First-principles data

- AlB2-type TiB₂, at 12 GPa: GGA-PBEsol volume 8 Å³ per atom; vs measured: TiB2 (P6/mmm) at ambient pressure: volume = 8.59 Å³/atom (diffraction)